Simulation summary

Ni4AlSi (P-6m2) by DFT (r2SCAN) => density 7.33 g/cm³, energy above competing phases 53 meV/atom, cohesive energy 4.95 eV/atom, states at Fermi level 0.54 per eV per atom
SmRh₆Be₂In (Fm3̄m, #225) by DFT (r2SCAN) (remark: 4f moments left out) => net magnetic moment 0.0 μB/atom
fluorite-type CuAl2 (Fm-3m) by DFT (PBE) => net magnetic moment 0.0 μB/atom
BaCeW₂N₆ (Amm2, #38) by hybrid DFT (HSE06) => calculated least direct gap 1.13 eV
LiMgNiIn (F4̄3m, #216) by DFT (r2SCAN) => density 5.47 g/cm³, energy above competing phases -5 meV/atom, cohesive energy 2.85 eV/atom, states at Fermi level 0.39 per eV per atom
Ti₂PS (P6₃/mmc, #194) by DFT (PBE) => formation energy -1.3 eV/atom
CsCaBi (Pnma, #62) by DFT (r2SCAN) => volume 42 Å³/atom
AgCrSe2 (P63mc) by BEEF-vdW (remark: the magnetic order is undecided) => largest atomic moment 2.94 μB, magnetisation 0.39 T, lead of parallel spins over the best other order 0.0 meV per magnetic atom; vs experimental value: AgCrSe2 (hexagonal delafossite-type, polar R3m): saturation moment per atom 0.7 μB (single crystal, in a saturating field, pulsed-field magnetization); AgCrSe2 (R3m): ordered moment 2.53 μB (for Cr, at 1.5 K, by neutron diffraction, on a powder)